Calculated properties

compound & symmetry & expt. & functional & result \\
\hline
MoS2 & P63/mmc & density = 5.024 g/cm³ & HSE06+D3 & calculated E$_g$^dir 2.27 eV; density ρ 5.33 g/cm³; energy relative to competing phases -263 meV atom⁻¹ \\
LiAg3Br4 & P-43m & - & r2SCAN+rVV10 & calculated E$_g$^dir 2.13 eV \\
cubic perovskite MgAgF$_3$ & - & - & HSE06 hybrid DFT & calculated E$_g$^dir 4.90 eV; density ρ 5.11 g/cm³; energy relative to competing phases 12 meV atom⁻¹ \\
AuNaTe$_2$ & P4/mbm, #127 & - & HSE06 hybrid DFT & calculated E$_g$^dir 1.05 eV \\
MgCsHF$_2$ & P4/mmm, #123 & - & HSE06 hybrid DFT & calculated E$_g$^dir 6.19 eV \\
AlSr$_2$SbO$_6$ & I4/m, #87 & - & r2SCAN meta-GGA & calculated E$_g$^dir 3.18 eV \\
TlAcTe2 & R3m & - & HSE06 hybrid DFT & calculated E$_g$^dir 2.50 eV \\
HfGeAs2Te6 & Cm & - & r2SCAN+rVV10 & calculated E$_g$^dir 0.35 eV \\
chalcopyrite SnBeAs$_2$ & - & - & HSE06 hybrid DFT & calculated E$_g$^dir 1.54 eV \\
HgPb$_2$O$_2$Cl$_2$ & C2/m, #12 & - & HSE06 hybrid DFT & calculated E$_g$^dir 3.34 eV \\
Na$_5$As$_2$H & R3m, #160 & - & HSE06 hybrid DFT & calculated E$_g$^dir 1.05 eV \\
GaPO$_4$ & I$\bar{4}$, #82 & GaPO4 (P3121): band gap = 7.1 eV; GaPO4 (α-quartz homeotype, P3121): density = 3.57 g/cm³ (single crystal, 298 K) & HSE06 hybrid DFT & calculated E$_g$^dir 7.00 eV; density ρ 2.95 g/cm³; energy relative to competing phases -90 meV atom⁻¹ \\